1. BePtBr₆ in P1, (010) surface plane: r2SCAN meta-GGA surface energy per unit area 0.05 J m-2
2. AgTiTaO5 in P-1, (010) surface: r2SCAN meta-GGA surface energy per unit area 0.72 J m-2
3. BaSrSb₂O₆ in R3: r2SCAN meta-GGA total magnetic moment per atom 0.00 Bohr magnetons per atom
4. NbRh4Zn5 in Cmmm: r2SCAN meta-GGA shear modulus 73 GPa, Young's modulus (Y) 192 GPa
5. K13Sc24S40 in Cm: r²SCAN+rVV10 shear modulus 40 GPa, Young's modulus (Y) 99 GPa
6. RbZn₂VMoO₈ in R3: r2SCAN meta-GGA D_calc 4.23 g/cc, E_compound − E_competing phases 15 meV/atom, cohesive energy of the solid 4.97 eV/atom
7. MnTi₃O₈ in P2: r²SCAN+U total magnetic moment per atom 0.00 Bohr magnetons per atom
8. CaY11Rh6Pt30 in P-3m1: r2SCAN meta-GGA (remark: the magnetic order is undecided) maximum local magnetic moment 0.18 μB, magnetization 0.02 T, unsigned degree of spin polarisation at E_F 7 %, energy gain of the FM state over the most stable alternative spin configuration 0.0 meV per magnetic atom
9. ZnMoTeO₆ in P2₁2₁2: HSE06 hybrid DFT calculated E_g 4.21 eV
10. Ba₂₆YO₂₆N in P3̄m1: r2SCAN meta-GGA B_0 73 GPa
11. MgTi₂N₃ in Immm: r2SCAN meta-GGA total magnetic moment per atom 0.00 Bohr magnetons per atom
12. Lu₃AuO₆ in P1̄: r2SCAN meta-GGA total magnetic moment per atom 0.00 Bohr magnetons per atom
13. Au₂AlO₂ in P3̄m1, (011̄3) surface plane: r2SCAN meta-GGA E_vac − E_F 5.86 eV
14. Ba₃₅ZnO₃₆ in Cm: r²SCAN0 D_calc 6.21 g/cc
15. TiRe₄Si₅ in Cmmm, interstitial hydrogen (Hᵢ): r2SCAN meta-GGA (remark: may include the filling of a band) binding energy of a single interstitial H atom -1.59 eV
16. PtGaSi in F4̄3m: r2SCAN meta-GGA shear modulus 22 GPa, Young's modulus (Y) 62 GPa
17. ZnAl₂As₂Te in C222₁: r2SCAN meta-GGA calculated E_g 1.98 eV
18. Sr4PbTaN3 in P21: r2SCAN meta-GGA total magnetic moment per atom 0.00 Bohr magnetons per atom
19. CrMnB8 in P2/m: r2SCAN meta-GGA atomic volume 7.3 Å3/atom
20. CuMg₄O₅ in Pnnm, compare: mixture: RPBE against the same mixture relaxed again ΔE_RPBE vs. competing-phase mixture 42 meV/atom
21. Gd₁₆Si₇O₃₆(AsO₄) in P1: r2SCAN meta-GGA (remark: the magnetic order is undecided) maximum local magnetic moment 6.88 μB
22. Pb2ZrTiO6 in P4mm: HSE06 hybrid DFT formation energy -2.45 eV/atom
23. Ta₂Te in P4/nmm: r2SCAN meta-GGA D_calc 12.21 g/cc, cohesive energy of the solid 6.31 eV/atom, total density of states (TDOS) at E_F 0.831 per eV per atom
24. Sc₂Fe₂I in P6₃/mmc: r2SCAN meta-GGA B_0 67 GPa
25. AcCoSi in P213: r2SCAN meta-GGA total magnetic moment per atom 0.00 Bohr magnetons per atom
26. Ir₄Si₃As₂Te₃ in C2, (110) surface plane: r²SCAN+rVV10 (remark: may be polar) surface energy per unit area 1.22 J m-2
27. Mg₄InV₃P₁₆O₄₈ in P1̄: r²SCAN+U formation energy -2.52 eV/atom
28. Al₆C₃N₂ in R3̄m: r2SCAN meta-GGA atomic volume 11.2 Å3/atom; vs lab value: volume 11.08 Å³/atom (diffraction)
29. ThZrO₄ in C2/c, oxygen vacancy defect (VO): r²SCAN, against HSE06's band edges acceptor ionization energy ΔE_A from the valence band edge 5.20 eV, trap depth of the deepest defect level, relative to the nearest band edge 2.29 eV
30. Bi₃Ru₃O₁₁ in Pn3̄: r2SCAN meta-GGA formation energy -1.24 eV/atom
31. KNaZn2P2 in P-3m1: HSE06 hybrid DFT calculated E_g 1.89 eV
32. ScZr₂Co₄Ge₂Si₂ in Immm: r2SCAN meta-GGA formation energy -0.71 eV/atom